## La7In (Fm-3m), Pb substituting for In, 1 in 4
r2SCAN+SOC results
density of states within about 0.4 eV of the Fermi energy: 1.389 states/eV per atom

## Co4InSe8 (F-43m)
PBEsol results
density of states within about 0.4 eV of the Fermi energy: 0.616 states/eV per atom

## copper aluminum iron sulfide (Cu2AlFeS4) (I-4, no. 82)
WC results
density of states within about 0.4 eV of the Fermi energy: 0.490 states/eV per atom
spin polarisation near the Fermi level: -16.78 %
largest on-site spin moment: 3.176 μ_B

## Ag4Cu8O15F (P1, no. 1)
PBEsol+D3(BJ) results
density of states within about 0.4 eV of the Fermi energy: 0.469 states/eV per atom

## Sc8C3Se4O (R-3m), neutral H interstitial, 32-atom cell
PBEsol results
density of states within about 0.4 eV of the Fermi energy: 0.295 states/eV per atom

## vanadium chromium aluminum boride (VCr2AlB4) (Pmmm, no. 47), tungsten atom occupying a vanadium lattice site, sublattice concentration 1/4
TM results
density of states within about 0.4 eV of the Fermi energy: 0.378 states/eV per atom

## Nb5B2As (Fmmm, no. 69), neutral boron-on-arsenic antisite defect, periodic cell with 32 atoms
PBEsol results
density of states within about 0.4 eV of the Fermi energy: 0.355 states/eV per atom

## Pt-Pd compound Pt5Pd7 (Cm, no. 8), neutral platinum vacancy (site 1 of 5), periodic cell with 36 atoms
HSE06 results
density of states within about 0.4 eV of the Fermi energy: 1.155 states/eV per atom

## La2Ni2Ga (C2/c), In substituting for Ga, 1 in 6
HISS results
density of states within about 0.4 eV of the Fermi energy: 0.501 states/eV per atom

## Zr3Ir2NiZn2Ga (Cm, no. 8), scandium atom occupying a zirconium lattice site (site 1 of 2), sublattice concentration 1/9
TPSS results
density of states within about 0.4 eV of the Fermi energy: 0.651 states/eV per atom

## PdCu2Sn2 (P-6m2), Pt substituting for Pd, 1 in 6
HSE06 results
density of states within about 0.4 eV of the Fermi energy: 0.239 states/eV per atom

## famatinite-type Cu3SbSe4, vanadium atom occupying an antimony lattice site, sublattice concentration 1/4
r2SCAN+SOC results
density of states within about 0.4 eV of the Fermi energy: 0.358 states/eV per atom

## ZrSnS2Te2 (P-3m1), neutral Zr vacancy, 24-atom cell
rev-vdW-DF2 results
density of states within about 0.4 eV of the Fermi energy: 0.357 states/eV per atom

## Sr2Rh4Sn3Sb (P-4m2), neutral Rh vacancy (site 1 of 3), 30-atom cell
PBEsol results
density of states within about 0.4 eV of the Fermi energy: 0.546 states/eV per atom

## antiperovskite La3InO
vdW-DF3-opt2 results
density of states within about 0.4 eV of the Fermi energy: 0.688 states/eV per atom

## calcium nickel silicide (CaNiSi2) (C2/c, no. 15)
LDA results
density of states within about 0.4 eV of the Fermi energy: 0.417 states/eV per atom

## Fe3Ge (Fm-3m)
PBEsol results
density of states within about 0.4 eV of the Fermi energy: 0.891 states/eV per atom
spin polarisation near the Fermi level: 1.65 %
largest on-site spin moment: 2.566 μ_B
experiment: Fe3Ge (Pm-3m): ordered moment = 2.2 μB (for Fe, magnetization and Mossbauer spectroscopy)

## WTiSi2C4 (P3m1, no. 156), tin atom occupying a silicon lattice site (site 2 of 2), 12.5% Sn-doped
HSE06 results
density of states within about 0.4 eV of the Fermi energy: 0.203 states/eV per atom

## rhodium copper germanide (Rh2CuGe) (Fm-3m, no. 225)
PBEsol results
density of states within about 0.4 eV of the Fermi energy: 0.443 states/eV per atom

## Pd-Ag compound Pd13Ag3 (Amm2, no. 38)
r²SCAN results
density of states within about 0.4 eV of the Fermi energy: 1.325 states/eV per atom

## W-Ag-Cu-Al compound W2AgCuAl8 (P312, no. 149), zirconium atom occupying a tungsten lattice site (next to 9 Al and 3 Cu), sublattice concentration 1/6
PBEsol results
density of states within about 0.4 eV of the Fermi energy: 0.520 states/eV per atom

## In5GaN4As2 (Cm)
HSE06 results
density of states within about 0.4 eV of the Fermi energy: 0.051 states/eV per atom

## hafnium zirconium vanadium nitride (Hf5ZrVN7) (R3m, no. 160), oxygen atom occupying a nitrogen lattice site (site 6 of 7), 14.3% O-doped
r²SCAN results
remark: not the ground state; doubtful
density of states within about 0.4 eV of the Fermi energy: 0.415 states/eV per atom

## Hf3ZrN2 (C2/m)
PBEsol results
density of states within about 0.4 eV of the Fermi energy: 0.699 states/eV per atom